Crystal; Symmetry; System; Method; Remark; Result; experiment
CuFe5Se6; R-3; (0001) plane strained biaxially by +1.5%, remaining dimensions unchanged; DFT-PBE; -; net moment 0.94 μB per atom; -
Mn2Th; P63/mmc; spin polarization neglected; DFT-PBEsol; -; "lattice constant a 5.213 Å; lattice constant c 8.056 Å; density 11.98 g/cm³; mean distance to the nearest neighbour 2.641 Å"; -
TaTe4; P4/mcc; -; DFT-PBE; -; lowest optical phonon at the zone centre (negative if imaginary) 62.05 cm⁻¹; -
hcp Zn; -; -; DFT-PBE; -; "density of states within about 0.2 eV of the Fermi level 0.194 states/eV per atom; mean Fermi velocity 14.64 10⁵ m/s"; -
Ba2SbI; P4/mmm; +0.8% (001) biaxial strain; LDA+SOC; -; density of states within about 0.2 eV of the Fermi level 0.179 states/eV per atom; -
AlB3P4; P-43m; [111] axis strained uniaxially by +3%; MS2; -; theoretical band gap 1.15 eV; -
MoN; P63/mmc; +1.6% (10-10) biaxial strain; DFT-PBE; -; volume 10.3 Å³ per atom; unstrained MoN (P63mc): volume 10.01 Å³/atom (diffraction)
Zn2SnCuO4; C2/m; -1.5% (001) biaxial strain; PET-OMat-S (machine-learned potential); -; volume 13.1 Å³ per atom; -
BiAgCd2O4; Pmc21; -; DFT-PBE; -; mean electron mass 0.69 electron masses; -
Sb2Te3; -; sheet, -3% biaxial strain in its plane; CHGNet 0.3.0 (machine-learned potential); -; "energy relative to the unstrained cell 4.332 meV/atom; mean in-plane stress, positive in tension -0.828 N/m"; -
ZrTiSn2S8; P2/m; on the lattice of ZrTiSn2Se8; PBE+D3(BJ); -; density of states within about 0.4 eV of the Fermi level 0.189 states/eV per atom; -
Al6Ru3Ti; Amm2; pressure: 5 GPa; DFT-PBEsol; -; density of states within about 0.2 eV of the Fermi level 0.412 states/eV per atom; -
AlPN2; Pmma; -; rev-vdW-DF2; -; volume 11.8 Å³ per atom; -
CuAu-ordered InGaP2; P-4m2; +1% biaxial strain in the (001) plane; GW (G0W0 from PBE); -; theoretical smallest direct gap 1.284 eV; unstrained Ga0.5In0.5P (alloy, F-43m): band gap 1.9 eV (298 K, direct, random alloy (disordered Ga/In))
Co3MnNb2; P63/mmc; -; rSCAN; -; net moment 0.41 μB per atom; -
Sn2CuAu; P-3m1; -; MACE-MPA-0 (machine-learned potential); -; lowest optical phonon at the zone centre (negative if imaginary) 28.74 cm⁻¹; -
InPdY2Ge4; P4/mmm; -; DFT-PBE; -; lowest optical phonon at the zone centre (negative if imaginary) 37.99 cm⁻¹; -
Al3GaSb4; P-43m; at 6 GPa; LDA (VWN); -; theoretical band gap 0.50 eV; -
GaInBi2O6; P-6m2; -; DFT-PBE; -; "hole mass (harmonic mean over directions) 1.384 m_e; shear modulus (Hill average) 42.22 GPa; Young's modulus (Hill average) 114.6 GPa; elastic constant C11 173.4 GPa; elastic constant C12 110.9 GPa"; -
Sn2Ni9Sb; I4/mmm; [100] axis strained uniaxially by -3%; SevenNet-l3i5 (machine-learned potential); -; volume 12.9 Å³ per atom; -
As2Te3; -; two-dimensional crystal; PBE+D3; without LO-TO splitting; top optical phonon 203 cm⁻¹; -
AlAgSSe; Cc; (010) plane strained biaxially by +1.5%, remaining dimensions unchanged; DFT-PBE; -; mean electron mass 0.16 electron masses; -
CuSO3; P21/m; -; PBE+D3(BJ); -; mean distance from the Cu site to its first shell of neighbours 1.922 Å; -
AgInS2; I-42d; on the lattice of AgInSe2; DFT-PBE; doubtful: the gap is so narrow that the bands may be inverted; mean electron mass 0.06 electron masses; -
V2TiLiO6; Cm; -; DFT-PBEsol; -; "lattice constant a 12.37 Å; lattice constant b 2.928 Å; lattice constant c 5.850 Å; density 4.081 g/cm³; mean distance to the nearest neighbour 1.928 Å; β of the conventional cell 104.0 °"; -
ZrHfGeSiO8; P-1; -; DFT (LDA); -; energy of formation -3.12 eV per atom; -
Pt2Fe3; Immm; -; MACE-MPA-0 (machine-learned potential); -; lowest optical phonon at the zone centre (negative if imaginary) 75.24 cm⁻¹; -
NiPdPt2Ge4; Pm; [001] axis strained uniaxially by -3%; PET-OMat-S (machine-learned potential); -; volume 15.9 Å³ per atom; -
PdPtSe2S2; -; two-dimensional crystal, biaxially strained in plane by +1.6%; DFT-PBEsol; -; ionization potential 5.50 eV; -
Ge7Si3; R3m; pressure: 0.5 GPa; PBE0; -; theoretical smallest direct gap 1.680 eV; -
Al2SeS; -; two-dimensional crystal, biaxially strained in plane by +0.75%; DFT-PBEsol; -; "mean distance to the nearest neighbour 2.390 Å; height between the outermost atoms 4.816 Å; shortest distance from S to its first shell of neighbours 2.347 Å; longest distance from S to its first shell of neighbours 2.347 Å"; -
ZnPbS2; Cm; -; TASK; -; theoretical smallest direct gap 2.651 eV; -